First-principles data

According to DFT (PBEsol), wolframite-type gallium niobate has a mean atomic volume of 11 Å³/atom. In the lab, GaNbO4 (C2) shows a volume of 12.59 Å³/atom (diffraction).

At the rVV10 level, C26H18N4Ni in Cmc2_1 (at a pressure of 1.5 GPa) (remark: doubtful: the cell isn't fully relaxed) shows a mean atomic volume of 9 Å³/atom. Experimentally, C26H18N4Ni (Cmc21) at ambient pressure has a volume of 9.38 Å³/atom (150 K, diffraction).

At the MS2 level, Pd3Al in Fm-3m shows a mean atomic volume of 14 Å³/atom.

At the DFT (PBEsol) level, Rb4CuAgP2 in C2/m (C2/m ordering, 100% unlike pairs) shows a mean atomic volume of 29 Å³/atom.

According to PET-OMat-S (machine-learned potential), MoRu5 in Cmmm (under biaxial strain of +1% in the (001) plane) has a mean atomic volume of 14 Å³/atom.

At the rVV10 level, C12H6N2O2S2 in P21/c shows a mean atomic volume of 11 Å³/atom. Experiment gives C12H6N2O2S2 (P21/c) a volume of 11.47 Å³/atom (171 K, diffraction).

At the PET-OMAD-S+D3(BJ) (machine-learned potential) level, Hf3PtSe8 in P-1 (C2/m ordering) shows a mean atomic volume of 22 Å³/atom.

At the r2SCAN meta-GGA level, Ca2La2CuAgO8 in Amm2 shows a mean atomic volume of 13 Å³/atom.